Compound, Symmetry, System, Functional, Remark, Result, measured
ScInO3, R-3, "(0001) surface, 14.2 Å film", hybrid DFT (HSE06), -, calculated band gap 4.7 eV, -
CuPt-ordered GaP₀.₅As₀.₅, -, "(112̄0) slab, 7.8 Å film", HSE06@PBE, -, calculated band gap 1.8 eV, "bulk GaP0.5As0.5 (alloy, F-43m): band gap = 2.0 eV (300 K)"
YScSi₂O₇, No. 5, "neutral Li at an interstitial site, 33-atom cell", DFT (LDA), -, maximum host-atom displacement Δr_max 0.369 Å, -
LaYO₃, No. 156, "(112̄0) slab, 7.6 Å film", DFT (PBEsol), -, CBM depth below vacuum 1.3 eV, -
In2Ga2Se3Te, P3m1, "Ge substituting for Ga (site 1 of 2), under -3% of biaxial strain in the (0001) plane (on the ordered crystal's own axes), 12.5% Ge", PBE+D3(BJ), -, lattice constant a 3.849 Å; c 16.82 Å; mean dopant–neighbour distance over the 4 closest atoms 2.600 Å; ΔV_atom/V_atom 0.113 %, -
SrZrO₃, No. 127, -, DFT (PBEsol), -, volume per atom 14 Å³ per atom, SrZrO3 (Pnma): volume = 13.79 Å³/atom (diffraction)
PtAgCuZn, No. 25, "(110) slab, 11.2 Å film", r²SCAN+D3(BJ)-ATM+SOC, doubtful: it includes the strain energy of another functional's geometry, γ_surf 1.4 J/m², -
ordered Al₁.₅Ga₀.₅O₃, No. 8, -, DFT (PBE), -, calculated band gap 3.5 eV, "Al1.5Ga0.5O3 (alloy, R-3c): band gap = 7.88 eV (film, XPS energy-loss onset)"
1T-HfS₂, No. 164, "two-dimensional (2D) nanosheet, 1 layer", PBE0@PBE, -, ionization potential (IP) 7.2 eV, -
Sr₂HfO₄, No. 55, "(010) slab, 15.5 Å film", DFT (PBE), -, mean nearest-neighbour (NN) spacing 2.200 Å; extent of the slab's atomic coordinates along the surface normal 13.97 Å; minimum interatomic distance 2.050 Å, -
defect chalcopyrite CdIn2Te4, I-4, "neutral Cd interstitial, 35-atom cell", DFT (PBEsol), -, maximum host-atom displacement Δr_max 0.390 Å, -
sinoite (Si₂N₂O), -, "(010) slab, 8.3 Å film", DFT (r2SCAN), -, γ_surf 2.3 J/m², -